DFT (PBEsol) run on monoclinic Cu2SiS3, +3.6% uniaxial strain along [001], other dimensions held (remark: without LO-TO splitting) finished: highest phonon wavenumber at q = 0 (without LO–TO splitting) = 525 cm^-1
DFT (PBEsol) run on InScN2 (I41/amd, tetragonal) finished: average electron effective mass = 0.21 m_e
N12 run on Cd4Mg2TeSSe4 (C2/m, monoclinic), -2.25% biaxial strain in the (001) plane (remark: without LO-TO splitting) finished: highest phonon wavenumber at q = 0 (without LO–TO splitting) = 239 cm^-1
r2SCAN meta-GGA run on CuPd2 (I4/mmm, tetragonal) finished: ρλ perpendicular to the c-axis = 6.953 10⁻¹⁶ Ω m², ρ0 × λ (∥ c) = 10.43 10⁻¹⁶ Ω m²
r2SCAN meta-GGA run on PdNb2 (P4/nmm, tetragonal), at 2 GPa (remark: without LO-TO splitting) finished: highest phonon wavenumber at q = 0 (without LO–TO splitting) = 248 cm^-1
DFT (PBEsol) run on AlGaB2Sb4 (Pmm2, orthorhombic), +1% biaxial strain in the (001) plane finished: strain energy per atom = 1.502 meV atom⁻¹, avg. in-plane stress (+ = tension) = 1.107 GPa
evGW@r2SCAN run on RbAlTe2 (I4/mcm) finished: calculated lowest direct bandgap = 3.621 eV
LAK run on SiSn (P63mc, hexagonal), at 2 GPa finished: calculated lowest direct bandgap = 0.806 eV
r2SCAN+SOC run on CuAuCa2P2 (P-6m2, hexagonal) finished: DOS near EF (about ±0.2 eV) = 0.175 states/eV per atom
DFT (PBEsol) run on RhMoZrHf (P4mm, tetragonal), at 9 GPa finished: DOS near EF (about ±0.2 eV) = 0.806 states/eV per atom, mean carrier speed at the Fermi energy = 3.431 10⁵ m/s
PET-OMat-S (machine-learned potential) run on Al8AsN7 (F-43m) finished: average κL at 300 K = 41.25 W/mK, mean κ_lat of the monoisotopic crystal at T = 300 K = 41.26 W/mK
r2SCAN meta-GGA run on Al2Ba2O5 (C2/m, monoclinic) finished: ρ_calc = 5.341 g/cm^3, average nearest-neighbor distance = 1.999 Å, unit-cell parameter a = 10.39 Å, cell parameter along the b axis = 3.838 Å, lattice parameter c = 6.505 Å, β (conventional cell) = 101.7 deg
DFT-LDA run on BaMgIn2 (Fm-3m) finished: GH = 4.56 GPa, Young's modulus (Voigt–Reuss–Hill average) = 13.18 GPa, C11 = 59.79 GPa, C12 = 29.30 GPa, C44 = 1.40 GPa, Poisson's ratio from the Hill-averaged bulk and shear moduli = 0.444
SevenNet-0 (machine-learned potential) run on K3RbMgAs2 (R3m) finished: compression modulus = 13 GPa
DFT (PBEsol) run on BeGeN2 (I-42d, tetragonal), +1.6% biaxial strain in the (001) plane finished: V/N = 9.4 Å^3/atom
DFT (PBEsol) run on β-Ge3N4, at 15 GPa (remark: without LO-TO splitting) finished: highest phonon wavenumber at q = 0 (without LO–TO splitting) = 969 cm^-1 [experiment: Ge3N4 (Fd-3m) at ambient pressure: highest zone-centre phonon 856 cm⁻¹ (powder, Raman spectroscopy)]
DFT (PBEsol) run on Ga3In2P4As (Imm2, orthorhombic) (remark: doubtful) finished: static relative permittivity = 14.2
DFT (PBEsol) run on CdCu2SiS2Te2 (C2, monoclinic), +2% uniaxial strain along [001] finished: V/N = 22.7 Å^3/atom
r2SCAN meta-GGA run on Ga2In2PSbAsN (Pm, monoclinic) finished: formation energy = -0.15 eV per atom
r2SCAN meta-GGA run on Al2YB2N5 (Imm2, orthorhombic) finished: formation energy = -1.02 eV per atom
SG4 run on ZrGeO4 (Cmmm, orthorhombic), +1.5% biaxial strain in the (001) plane, other dimensions held finished: strain energy per atom = 6.332 meV atom⁻¹, avg. in-plane stress (+ = tension) = 6.351 GPa
DFT (PBEsol) run on Ga2AgNi2 (P-3m1, trigonal) finished: calculated electronic band gap = 0.00 eV
PBEsol+SOC run on Al4GaP5 (I-4, tetragonal) (remark: doubtful) finished: average electron effective mass = 0.32 m_e
MACE-MPA-0+D3(BJ) (machine-learned potential) run on AgKBr2 (P4/nmm, tetragonal) (remark: without LO-TO splitting) finished: highest phonon wavenumber at q = 0 (without LO–TO splitting) = 176 cm^-1